Computed values

With r²SCAN-L, we obtain for SrCu2O2 (space group I41/amd) (+1.5% uniaxial strain along [110]) a computed smallest direct gap of 1.999 eV. Experiment gives unstrained SrCu2O2 (tetragonal, I41/amd) a band gap of 3.3 eV (direct).
With HSE12s, we obtain for Ti2Mo5 (space group I4/mmm) a computed band gap of 0.00 eV.
With GGA-PBEsol, we obtain for VW (space group Cmmm) a volume of 14.4 Å³ per atom.
With WC, we obtain for CuAu-type CuGaS2 (remark: without LO-TO splitting) a highest zone-center phonon frequency of 345 cm⁻¹. In the lab, CuGaS2 (chalcopyrite, I-42d) shows a highest zone-centre phonon of 372 cm⁻¹ (Raman spectroscopy).
Calculations on Pt2Pd3Cu (space group P4/mmm) (uniaxially strained by +0.8% along [100]) with GGA-PBEsol yield a density of states within about 0.2 eV of the Fermi level of 1.514 states/eV per atom, an energy relative to the unstrained cell of 0.515 meV/atom and a uniaxial stress, positive in tension of 1.421 GPa.
Calculations on LuScRh2Te2 (space group P-4m2) with GGA-PBEsol yield a volume of 20.9 Å³ per atom.
Calculations on SnCd5S3TeSe2 (space group Cm) with r²SCAN yield a formation energy of -0.57 eV per atom.
With LDA, we obtain for CeRu2Sb2 (space group I4/mmm) a formation energy of -0.35 eV per atom.
Calculations on SrCu2Se4 (space group I41/a) with SCAN+rVV10 yield a formation energy of -0.67 eV per atom.
Calculations on Zr2Ti2W3N7 (space group R3m) with GGA-PBEsol yield a density of 10.72 g/cm³, a mean distance to the nearest neighbour of 2.145 Å, a lattice constant a of 3.067 Å, a lattice constant c of 52.95 Å and a mean distance from the W site to its 6 nearest neighbours of 2.164 Å.
With r²SCAN+rVV10, we obtain for ScHfFeGe2 (space group C2/m) a density of states within about 0.2 eV of the Fermi level of 0.619 states/eV per atom.
Calculations on Hg3Zn2Se5 (space group Cm) (+3% uniaxial strain along [100], other dimensions held) with Stillinger-Weber (force field) yield an energy relative to the unstrained cell of 6.244 meV/atom and a uniaxial stress, positive in tension of 2.597 GPa.
With LDA, we obtain for C12H10AgN12 (space group P-1) (remark: doubtful: it includes the strain energy of another functional's geometry) a formation energy of -0.04 eV per atom.
With TASK, we obtain for NaAgBaFeV2O8 (space group P3m1) (+2% equibiaxial strain in (0001), other strain components zero) (remark: doubtful: a missing or small moment may come from starting with too little spin, or none) a computed smallest direct gap of 1.569 eV.
With N12, we obtain for Y4BSeS2 (space group Cmmm) a density of states within about 0.4 eV of the Fermi level of 0.301 states/eV per atom.
Calculations on AgAuZnSiTe4 (space group I-4) with GW (G0W0 from HSE06) yield a computed smallest direct gap of 0.794 eV.